Calculated properties

Nb4Si4TaTi [P4/m, tetragonal], (001)-plane biaxial strain: -0.5%
functional: r2SCAN
remark: without LO-TO splitting
highest Γ-point phonon frequency: 492 1/cm

B4Cr [Immm, orthorhombic], (001)-plane biaxial strain: -1.6%
functional: PET-OMAD-S (machine-learned potential)
remark: without LO-TO splitting
highest Γ-point phonon frequency: 947 1/cm

AlAs2Ga5Sb4 [P3m1, trigonal]
functional: PBEsol
remark: without LO-TO splitting
highest Γ-point phonon frequency: 322 1/cm

chalcopyrite N2SnZn
functional: HSE06
remark: without LO-TO splitting
highest Γ-point phonon frequency: 687 1/cm

BInPSb [R3m, rhombohedral]
functional: vdW-DF3-opt1
remark: without LO-TO splitting
highest Γ-point phonon frequency: 670 1/cm

AlBa2O6Ta [Fm-3m, cubic]
functional: r2SCAN
remark: without LO-TO splitting
highest Γ-point phonon frequency: 782 1/cm

CdNaO4P [I-4, tetragonal], (100)-plane biaxial strain: +3%
functional: r2SCAN
remark: without LO-TO splitting
highest Γ-point phonon frequency: 1012 1/cm

CdMgSSe [P3m1, trigonal], under 3 GPa pressure
functional: PBEsol
remark: without LO-TO splitting
highest Γ-point phonon frequency: 341 1/cm

In2GaP3 [P3m1], -0.75% biaxial strain in the (0001) plane
functional: r2SCAN
remark: without LO-TO splitting
highest Γ-point phonon frequency: 366 1/cm

MoSe3TeZr [P3m1, trigonal]
functional: rVV10
remark: without LO-TO splitting
highest Γ-point phonon frequency: 305 1/cm

NNi3 [P6322, hexagonal], (10-10)-plane biaxial strain: +2.4%
functional: PBEsol
remark: without LO-TO splitting
highest Γ-point phonon frequency: 636 1/cm

Ir2P2Sr [P3221, trigonal]
functional: SevenNet-l3i5 (machine-learned potential)
remark: without LO-TO splitting
highest Γ-point phonon frequency: 474 1/cm

BaCu3O4 [Cmmm, orthorhombic], (010) biaxial strain, ε∥ = +3%, ε⊥ = 0
functional: r2SCAN
remark: without LO-TO splitting
highest Γ-point phonon frequency: 548 1/cm

CaILiTe [R3m, rhombohedral]
functional: LDA
remark: without LO-TO splitting
highest Γ-point phonon frequency: 342 1/cm

ε-FeSi-type NiSi, (001) biaxial strain, ε∥ = -3%, ε⊥ = 0
functional: r2SCAN
remark: without LO-TO splitting
highest Γ-point phonon frequency: 440 1/cm
measured: NiSi (Pnma): highest zone-centre phonon 398 cm⁻¹ (film, Raman scattering at room temperature)

Cs2PdF6 [P-3m1], at 5 GPa
functional: r2SCAN+D3(BJ)
remark: without LO-TO splitting
highest Γ-point phonon frequency: 600 1/cm

ordered Sc2In0.5Al0.5 [P-6m2, hexagonal], +4.5% shear deformation between [0001] and [1-100]
functional: r2SCAN
remark: without LO-TO splitting
highest Γ-point phonon frequency: 287 1/cm

InS3Sc [P21/m, monoclinic], under uniaxial strain of +0.75% in the [010] direction
functional: PET-OMat-S+D3(BJ) (machine-learned potential)
remark: without LO-TO splitting
highest Γ-point phonon frequency: 362 1/cm

ordered InP0.75As0.25 [P3m1, trigonal], under uniaxial strain of +1.6% in the [0001] direction
functional: PBEsol
remark: without LO-TO splitting
highest Γ-point phonon frequency: 320 1/cm

ClCu2HO [P4mm, tetragonal]
functional: r2SCAN+D3(BJ)
remark: without LO-TO splitting
highest Γ-point phonon frequency: 3701 1/cm

Al4GaInPd4 [C2/m, monoclinic]
functional: r2SCAN
remark: without LO-TO splitting
highest Γ-point phonon frequency: 334 1/cm

TiWRuC [P-6m2]
functional: PBEsol
remark: without LO-TO splitting
highest Γ-point phonon frequency: 685 1/cm

GaGeSb2 [R-3m]
functional: HSE06
remark: without LO-TO splitting
highest Γ-point phonon frequency: 140 1/cm

TaPd3 [Pmmn]
functional: MACE-MPA-0 (machine-learned potential)
remark: without LO-TO splitting
highest Γ-point phonon frequency: 197 1/cm

Ba2NaOSb [P4/mmm, tetragonal]
functional: MACE-MPA-0+D3(BJ) (machine-learned potential)
remark: without LO-TO splitting
highest Γ-point phonon frequency: 232 1/cm

AgCd2InSe4 [I-42m, tetragonal]
functional: PBEsol
remark: without LO-TO splitting
highest Γ-point phonon frequency: 203 1/cm

Al3AsP2 [I-4m2, tetragonal], (001)-plane biaxial strain: +1%
functional: PBEsol
remark: without LO-TO splitting
highest Γ-point phonon frequency: 429 1/cm

AuCs2F6K [Fm-3m, cubic]
functional: LDA
remark: doubtful: the cells may be in different spin or electronic states, so their differences needn't come from the stated change; without LO-TO splitting
highest Γ-point phonon frequency: 506 1/cm

HgPbS2 [P-4m2, tetragonal], under 0.5 GPa pressure
functional: LDA
remark: without LO-TO splitting
highest Γ-point phonon frequency: 261 1/cm

Ba2O6YZr [C2/m, monoclinic], (001) biaxial strain, ε∥ = +2.4%, ε⊥ = 0
functional: r2SCAN
remark: without LO-TO splitting
highest Γ-point phonon frequency: 688 1/cm

TiNiSi4 [R-3m]
functional: HSE06
remark: without LO-TO splitting
highest Γ-point phonon frequency: 425 1/cm

Cl6W [R-3, rhombohedral], under 2 GPa pressure
functional: PET-OMAD-S+D3(BJ) (machine-learned potential)
remark: without LO-TO splitting
highest Γ-point phonon frequency: 417 1/cm
measured: Cl6W (R-3) at ambient pressure: highest zone-centre phonon 409 cm⁻¹ (powder, 295 K, FT-Raman)